DFT results

Q: What does GLLB-SC give for ordered Ba₀.₅Sr₀.₅TiO₃ (space group Fm3̄m, no. 225)?
A: The computed band gap E_g is 3.73 eV.
Experimentally, Ba0.5Sr0.5TiO3 (alloy, Pm-3m) has an optical gap of 3.96 eV (film).

Q: What does DFT-PBE give for Al₂Ga₂N₅Y (space group Cm, no. 8) (lattice parameters set to YSc₂Al₂N₅ values)?
A: The mean distance to the closest neighbouring atom is 2.038 angstrom and the average Ga-site bond length (6 nearest neighbors) is 2.239 angstrom.

Q: What does PET-OMat-S (machine-learned potential) give for fcc Ir (space group Fm-3m)?
A: The mean atomic volume is 14.5 Å³ per atom.
When it is measured, the volume is 14.15 Å³/atom (diffraction).

Q: What does DFT-PBEsol give for ordered Mg₀.₂Zn₀.₈O (space group C2/m, no. 12)?
A: The bulk modulus is 180 GPa.